crystal	symmetry	system	method	remark	result	experimental value
Rh2MgIn	P4/mmm	-	PBEsol+DMFT	-	highest long-lived on-site d-electron moment in the paramagnetic (PM) phase 0.044 Bohr magnetons; largest instantaneous d-shell magnetic moment 1.081 Bohr magnetons; quasiparticle mass renormalization 1.141	-
Ti4AlN2S	P-6m2	-	HSE12s	-	lowest optical phonon frequency at Γ (imaginary shown as negative) 132.8 cm-1	-
Ba2ScZrO6	Fm-3m	-	LDA	-	mean atomic volume 14.1 Å³ per atom	-
Zr3TiC	Pm-3m	-	HSEsol+SOC	without LO-TO splitting	highest-frequency Γ mode without LO–TO splitting 553 cm-1	-
AgAlSTe	I212121	-	LDA	-	formation energy -0.56 eV/atom	-
Ga2Sb2Te5Se	Cm	-	PET-OMat-S+D3(BJ) (machine-learned potential)	-	mean atomic volume 31.6 Å³ per atom	-
Zn3Mg	P63/mmc	-	PBEsol	-	near-Fermi-level density of states (DOS, window half-width ≈ 0.2 eV) 0.241 states/eV per atom	-
L10 FePt	-	at 6 GPa	SCAN	-	mean atomic volume 13.2 Å³ per atom	FePt (P4/mmm) at ambient pressure: volume = 13.70 Å³/atom (diffraction)
TmSc2O4I	P4/mmm	-	HSE06	-	mean atomic volume 16.0 Å³ per atom	-
Mn7Pd	Im-3m	-	LAK	-	net magnetic moment μ 3.51 Bohr magnetons per atom	-
BaYSe2F	P4/mmm	-	HSE06	-	electron effective mass m* 0.34 m_0	-
NaRhF6	R-3	-	SevenNet-0 (machine-learned potential)	-	single-crystal elastic constant C11 -0.88 GPa; single-crystal elastic constant C12 38.24 GPa; single-crystal elastic constant C13 15.21 GPa; single-crystal elastic constant C33 30.39 GPa; single-crystal elastic constant C44 3.83 GPa	-